Calculated properties

Compound	Symmetry	System	Functional	Remark	Result	experiment
KMnSbI6	P312	neutral antimony-on-iodine antisite, 27-atom supercell, referenced to the pure elements	DFT (PBEsol)	-	formation energy 2.4 eV	-
Ag2AlBO4	I-4	indium-for-aluminum substitution, sublattice concentration 1/4	r²SCAN+rVV10	-	theoretical widest gap near the Fermi level 0.871 eV; theoretical gap between filled and empty levels 0.871 eV	-
Hf3ZrC2Sn2	P3m1	-	HISS	-	density of states within about 0.2 eV of the Fermi level 0.306 states/eV per atom	-
Ba2Cu3NiP8	P-4m2	-	r2SCAN meta-GGA	-	density 4.956 g/cm³; mean distance to the nearest neighbour 2.397 Å; lattice constant a 6.576 Å; lattice constant c 5.980 Å; mean distance from Ni to its 4 nearest neighbours 2.212 Å; mean distance from Cu to its 4 nearest neighbours 2.297 Å	-
NbGeTe4	-	atomically thin sheet	HSE06 hybrid DFT	-	work function 4.6 eV	-
GeO	Pmn21	sheet, 2 layers	r²SCAN+rVV10	-	mean distance to the nearest neighbour 1.925 Å; height between the outermost atoms 6.906 Å; mean spacing of the layers 4.716 Å	-
Ca6YSe8	Fm-3m	neutral Se vacancy (6-fold site), 30-atom cell	r²SCAN+D3(BJ)-ATM	-	density of states within about 0.4 eV of the Fermi level 0.008 states/eV per atom	-
HgSe	Pmn21	(100) surface, 3.9 Å film	mTASK	-	ionization potential 5.1 eV	HgSe (F-43m): ionisation energy 5.8 eV (photoelectric threshold)
Ge2SSe3	Cm	As substituting for Se (site 3 of 3), 5.56% As	rVV10	-	net spin moment of the cell 1 μB; largest spin moment on one atom 0.373 μB	-
YZr2Pt9	P4/mmm	neutral Pt vacancy (site 3 of 4), 24-atom cell	r²SCAN+SOC	-	density of states within about 0.4 eV of the Fermi level 0.372 states/eV per atom	-
Ag4Hg2Sn2S5ClSe2	P1	intermediate pair	r2SCAN meta-GGA	-	shortest distance between the two Cl atoms 4.956 Å	-
LaFeCN	P4/nmm	(100) surface, 9.0 Å film	r2SCAN meta-GGA	-	work function 3.0 eV	-
Y3Pd2Si3	P21/m	-	BEEF-vdW	-	density of states within about 0.4 eV of the Fermi level 0.471 states/eV per atom	-
MgVGe(100) surface	P4/nmm	t_film = 7.6 Å	AM05	-	work function 3.9 eV	-
MgIrPtZn	F-43m	silver-for-platinum substitution, sublattice concentration 1/8	MACE-MPA-0 (machine-learned potential)	-	substitution energy 1.1 eV	-
Ta3MoAs3P	Cm	neutral tantalum-site vacancy (site 3 of 3), 24-atom supercell, referenced to the pure elements	DFT (PBEsol)	-	formation energy 2.5 eV	-
BaPd2Al3	P6/mmm	Ag substituting for Pd, 1 in 12	vdW-DF-C09	-	density of states within about 0.4 eV of the Fermi level 0.589 states/eV per atom	-
Fr2CuF6	Fm-3m	oxygen-for-fluorine substitution, sublattice concentration 1/24	r2SCAN meta-GGA	doubtful	spin polarisation near the Fermi level 97.51 %; net spin moment of the cell 3 μB; largest spin moment on one atom 1.074 μB	-
ordered MoSe1.5Te0.5	R3m	neutral selenium-site vacancy (site 1 of 3), 24-site supercell	HSE06 hybrid DFT	-	theoretical widest gap near the Fermi level 0.428 eV; theoretical gap between filled and empty levels 0.428 eV	MoSe1.5Te0.5 (alloy, P63/mmc): optical gap 1.42 eV (1 layer, photoluminescence peak)
Ca2Ni4ZnP3	C222	S substituting for P (5-fold site), 1 in 9	HSE12s	-	density of states within about 0.4 eV of the Fermi level 0.322 states/eV per atom	-
Ag3Sn	P63/mmc	-	DFT (PBEsol)	-	volume 18 Å³/atom	Ag3Sn (Pmmn): volume 18.49 Å³/atom (diffraction)
Ta5VMo4	P4/mmm	-	r2SCAN meta-GGA	-	volume 16 Å³/atom	-
Ta3W3Mo	Cm	-	HSE12s	-	density of states within about 0.4 eV of the Fermi level 0.563 states/eV per atom	-
AuGaSe2(101) surface	I-42m	t_film = 5.1 Å	HISS	doubtful: it includes the strain energy of another functional's geometry	surface energy 0.3 J/m2	-